Simulation summary

Compound; Space group; System; Method; Result; measured
O5Sc2Sn; P2_1/c; spin polarisation off; r²SCAN+rVV10; "crystal density 5.04 g cm⁻³; cohesive energy E_c 6.37 eV/atom"; -
CdAl3Sb5; Pna21; -; r²SCAN+rVV10; V/N 31.2 Å³/atom; -
AuGaO5Pd2; P-1; -; r²SCAN; V/N 13.0 Å³/atom; -
Ti3CdC2; R-3m; -; r²SCAN; "G-modulus 61.1 GPa; Young's modulus (Y) 160 GPa"; -
ordered Sr0.5Ca0.5CO3; R-3; -; r²SCAN; V/N 13.3 Å³/atom; Sr0.5Ca0.5CO3 (Pmc21): volume = 12.24 Å³/atom (diffraction)
AlO3Rh; R-3; -; r²SCAN; calculated minimum direct band gap 1.90 eV; -
MoNb5Sb2; P4_2/mcm; -; r²SCAN; H2 mass uptake (step 1) 0.61 %; -
Ti2NiGe2; I-42d; -; r²SCAN; "crystal density 6.13 g cm⁻³; E_compound − E_competing phases 172 meV per atom; cohesive energy E_c 4.90 eV/atom; density of states at the Fermi energy 0.26 per eV per atom"; -
Ag2InGe; Pmma; -; r²SCAN; formation enthalpy 0.08 eV/atom; -
CuFeO(AsO4); C2/c; -; HSE06; calculated bandgap 3.38 eV; -
CuNi; P-6m2; -; r²SCAN; formation enthalpy 0.06 eV/atom; -
CdCu2O2; I4_1/amd; -; r²SCAN+U+rVV10; formation enthalpy -0.80 eV/atom; -